First-principles data

We ran PET-MAD-S 1.6 (machine-learned potential) on Al4N3P in Cm and found that its bulk modulus is 161 GPa. We ran r2SCAN meta-GGA on In2Ag3Cu in P2/m and found that its electron-phonon coupling constant λ is 0.440 and its electrons' mean free path at 300 K is 12.39 nm. When InAl2NAs2 in Cm (at 8 GPa) is calculated with GGA-PBEsol, the volume is 17.7 Å³/atom. We ran r2SCAN+rVV10 on Al3Ni4W2Ge3 in I4/mmm and found that its density of states within about 0.4 eV of the Fermi level is 0.500 states/eV per atom. When MoO3-II in P21/m ([001] axis strained uniaxially by +0.75%) is calculated with MS-B86bl, the theoretical smallest direct gap is 3.050 eV. Measurements on MoO3 (orthorhombic alpha-MoO3, Pnma) find a smallest direct gap of 3.2 eV (nanostructure, diffuse reflectance spectroscopy). When Al3In3Sb2As4 in P3m1 ((11-20) in-plane biaxial strain of -2%) is calculated with r2SCAN meta-GGA, the theoretical smallest direct gap is 0.588 eV. When ordered Mg0.2Cd0.2Zn0.6Te in R3m is calculated with DSH, the theoretical smallest direct gap is 2.315 eV. When InAlPBi in P-4m2 is calculated with PET-OMAD-S (machine-learned potential), the shear modulus (Hill average) is 20.34 GPa, the Young's modulus (Hill average) is 53.96 GPa, the elastic constant C11 is 81.65 GPa, the elastic constant C12 is 29.69 GPa, the elastic constant C13 is 42.87 GPa and the elastic constant C33 is 71.44 GPa.